HfZrTa2V4Ge4 in I4mm by BLYP (remark: doubtful: it includes the strain energy of another functional's geometry) → alloy formation enthalpy from the P4mm parent compounds HfTaV₂Ge₂ and ZrTaV₂Ge₂ 0.252 meV/atom
CuPtHf₄ in P4/mmm, tetragonal by vdW-DF-cx → average DOS within approximately ±0.2 eV of the Fermi level 0.581 states/eV per atom
Li3PO4 in I-42m by AM05 → volume 9.9 A^3/atom [measured: Li3PO4 (Pnma): volume 9.89 Å³/atom (diffraction)]
Ti₂ZrS₅Se in Cm, monoclinic by HSE06 → calculated electronic band gap 0.68 eV